Computed values

- Ga2CO (R3m, No. 160), F atom occupying an O lattice site (FO), on 1 of 7 sublattice sites: SevenNet-l3i5 (machine-learned potential) substitution energy 0.4 eV
- niobium disulphide (NbS2), neutral Nb vacancy (VNb) in a sheet, supercell of 36 atoms, under sulfur-rich conditions: PBEsol formation energy 3.2 eV
- iron (Fe) (Fm-3m, No. 225): PBE (remark: doubtful) density of states within about 0.2 eV of the Fermi level 1.735 states/eV per atom, mean Fermi velocity 3.538 10⁵ m/s
- ordered In0.25Ga0.75N (P3m1, No. 156): PBE computed band gap 0.8 eV [expt.: In0.25Ga0.75N (alloy, wurtzite, P63mc): band gap 2.71 eV (film, spectroscopic ellipsometry)]
- SiGe (P3m1), Al substituting for Si (site 2 of 6), 1 in 18: PBEsol (remark: doubtful) computed gap between filled and empty levels 0.000 eV
- Ti3WSi4 (Pmm2, No. 25): LDA density of states within about 0.4 eV of the Fermi level 0.595 states/eV per atom
- GaFeMo (100) surface (I4mm, No. 107), film thickness 5.7 Å: PBEsol (remark: doubtful) surface energy 2.7 J/m²
- AgNa3O (R-3m, No. 166), Hg atom occupying an Ag lattice site (HgAg), on 1 of 7 sublattice sites: PET-OMat-S+D3(BJ) (machine-learned potential) substitution energy -0.6 eV